Computed values

GFN1-xTB (tight binding) gives indium gallium aluminum nitride (In2GaAlN4) in Pm (uniaxially strained by +1% along [001]) a cell volume per atom of 15.0 Å³/atom.
DFT (r2SCAN) predicts that lithium nickel phosphate in Pnma has a maximum local spin moment of 1.720 μB. Experiment gives LiNiPO4 (Pnma) an ordered moment of 2.2 μB (for Ni, give or take 0.2, at 5 K, by neutron diffraction, on a single crystal).
DFT (PBEsol) gives Ga2Al2GeO8 in Cm a ΔEf of -2.37 eV per atom.
HSEsol predicts that BST 50/50 in Pm has a theoretical smallest direct gap of 3.714 eV. Measurements on BaSrTi2O6 (alloy, Pm-3m) find a smallest direct gap of 3.96 eV (film, optical transmittance).
PBE+D3 predicts that CsPbClBr2 in P4/mmm has an electron effective mass m* of 0.21 m0.
DFT (r2SCAN) gives BaZrAl8 in C2/m (+1.2% uniaxial strain along [010]) an a-axis lattice constant of 11.83 angstrom, a b-axis length of 4.638 angstrom, a c-axis lattice parameter of 8.103 angstrom, a density of 3.544 g/cc, a nearest-neighbor distance averaged over all atoms of 2.707 angstrom and a minimum first-shell distance around Al of 2.577 angstrom.
hybrid DFT (HSE06) predicts that beta-SnSe in Cmcm (remark: doubtful: the k-points may have missed a band edge, or a crossing of bands) has a theoretical energy gap of 0.66 eV. Measurements on SnSe (Pnma) find a band gap of 0.88 eV (polycrystal, 95% dense, UV-Vis-NIR reflectance).
DFT (r2SCAN) gives a two-dimensional (2D) nanosheet of hafnium(IV) selenide (+1.6% equibiaxial in-plane strain) an E_vac − E_CBM of 4.87 eV.